Calculated properties

compound	space group	case	theory	remark	result	lab value
Cu3Au-type VPt3	-	-	PBEsol+SOC	-	magnetic moment 0.32 μ_B/atom	saturation moment per atom = 0.025 μB (4.2 K, high-field magnetization to 150 kOe)
Ru4CoPtAl6	P4/mmm	+0.5% (001) biaxial strain	DFT (r2SCAN)	-	cell volume per atom 13.2 Å3/atom	-
C10H6O6	C2/c	at a pressure of 6 GPa	r²SCAN+D4	-	cell volume per atom 8.0 Å3/atom	C10H6O6 (C2/c) at ambient pressure: volume = 10.47 Å³/atom (296 K, diffraction)
PoSe2	C2/m	-	DFT (LDA)	doubtful	hole effective mass m_h* harmonically averaged over directions 0.248 mₑ	-